Computed values

Task: estimate the r2SCAN meta-GGA result for rock-salt LaP (-1.5% uniaxial deformation along [001]).
Answer: V/N 27.7 Å^3/atom
In experiments on unstrained LaP (Fm-3m), the volume is 27.18 Å³/atom (diffraction).

Q: What does DFT (PBEsol) give for AlB2-type HfB2 (space group P6/mmm)?
A: The compression modulus is 262 GPa.
In the lab, it shows a bulk modulus of 222 GPa.

Q: What does LAK give for Ga1 Ge1 H1 Sr1 (space group P3m1) (remark: doubtful)?
A: The CBM effective mass is 0.27 m₀.

Task: estimate the r2SCAN meta-GGA result for macedonite (PbTiO3) (remark: doubtful).
Answer: c lattice constant 4.363 Å
Measurements on it find a = 3.904, c = 4.157 Å (295 K, experimental ambient value quoted from Joseph et al.).

Task: estimate the DFT (PBEsol) result for C1 Hf1 N2 Zr2 (space group I4/mmm).
Answer: intrinsic resistivity at 300 K 12.4 μΩ-cm

Q: What does DFT (PBEsol) give for Ag1 Br4 Li3 (space group Pm-3m)?
A: The compression modulus is 35 GPa.

Q: What does r2SCAN meta-GGA give for hcp Zn ((0001)-plane biaxial strain: +2.4%) (remark: doubtful: the average over energy may be far from the value at the Fermi level itself, and can even change the other way)?
A: The near-Fermi-level density of states (DOS, window half-width ≈ 0.2 eV) is 0.211 states/eV per atom.

Task: estimate the DFT (PBEsol) result for bcc Nb (under an applied pressure of 2 GPa).
Answer: theoretical VBM–CBM gap 0.00 eV
Measurements on Nb (Im-3m) at ambient pressure find a band gap of 0 eV (a metal, no gap).

Task: estimate the PET-MAD-S 1.6 (machine-learned potential) result for zinc-blende BP (under an applied pressure of 2 GPa).
Answer: average lattice thermal conductivity at 300 K 479.8 W/mK and directionally averaged lattice thermal conductivity at 300 K without isotope scattering 530.0 W/mK
When BP (F-43m) at ambient pressure is measured, the thermal conductivity is 490 W/(m K) (295 K, time-domain thermoreflectance).

Task: estimate the DFT (PBEsol) result for cubic AlP.
Answer: average lattice thermal conductivity at 300 K 85.20 W/mK and directionally averaged lattice thermal conductivity at 300 K without isotope scattering 85.20 W/mK
When it is measured, the thermal conductivity is 90 W/(m K) (zincblende, 298 K).

Q: What does rigid-ion Morse (force field) give for alpha-LiAlO2 (space group R-3m) (+1.12% shear deformation between [0001] and [1-100])?
A: The strain-induced change in total energy is 0.243 meV atom⁻¹ and the σ_shear is 0.882 GPa.

Q: What does PET-MAD-S 1.6 (machine-learned potential) give for rhombohedral Al4C3 (+0.8% uniaxial deformation along [0001])?
A: The strain-induced change in total energy is 0.785 meV atom⁻¹ and the uniaxial stress (+ tensile, − compressive) is 2.695 GPa.

Q: What does DFT (PBEsol) give for Al2 As1 P1 (space group P3m1) ((0001)-plane biaxial strain: +3.6%)?
A: The GH is 39.85 GPa, the E_VRH is 98.45 GPa, the elastic stiffness c11 is 116.3 GPa, the elastic stiffness c12 is 36.72 GPa and the elastic stiffness c13 is 29.01 GPa.

Task: estimate the DFT (PBE) result for theta-TaN (space group P-6m2).
Answer: V/N 10.8 Å^3/atom
In experiments on TaN (P-6m2), the volume is 10.78 Å³/atom (diffraction).

Task: estimate the DFT-LDA result for 2H-SnS2 (space group P-3m1).
Answer: theoretical VBM–CBM gap 1.06 eV
Experimentally, SnS2 (P-3m1) has a band gap of 2.17 eV.

Task: estimate the PET-MAD-S 1.6 (machine-learned potential) result for C4 Ti2 W1 Zr1 (space group I-4m2).
Answer: heat of formation -0.76 eV/atom

Task: estimate the GW (G0W0 from PBE) result for zinc-blende ZnSe (space group F-43m) (under an applied pressure of 3 GPa).
Answer: theoretical VBM–CBM gap 2.60 eV
Experimentally, ZnSe (F-43m) at ambient pressure has a band gap of 2.58 eV (298 K).

Task: estimate the HSE06 hybrid DFT result for LaCuSe2 (space group R-3m).
Answer: theoretical minimum direct band gap 3.420 eV

Task: estimate the DFT (PBEsol) result for Ba2PCl (space group R-3m).
Answer: heat of formation -1.71 eV/atom

Task: estimate the DFT (PBEsol) result for B1 YSe.
Answer: V/N 23.0 Å^3/atom
Experiment gives YSe (Fm-3m) a volume of 23.19 Å³/atom (diffraction).

Q: What does r2SCAN+D4 give for Li1 P1 S4 Zn1 (space group I-4) (remark: doubtful: it includes the strain energy of another functional's geometry)?
A: The heat of formation is -0.85 eV/atom.

Task: estimate the DFT-LDA result for Hg1 S3 Zn2 (space group P3m1).
Answer: heat of formation -0.65 eV/atom

Q: What does DFT (PBEsol) give for B1 Ge1 Li1 O4 (space group I-4) (under an applied pressure of 6 GPa)?
A: The V/N is 9.5 Å^3/atom.
Experimentally, B1 Ge1 Li1 O4 (I-4) at ambient pressure has a volume of 9.99 Å³/atom (diffraction).

Task: estimate the HSE06@PBE result for K4ZnAs2 (space group R-3m) (-1% biaxial strain in the (0001) plane).
Answer: theoretical VBM–CBM gap 1.42 eV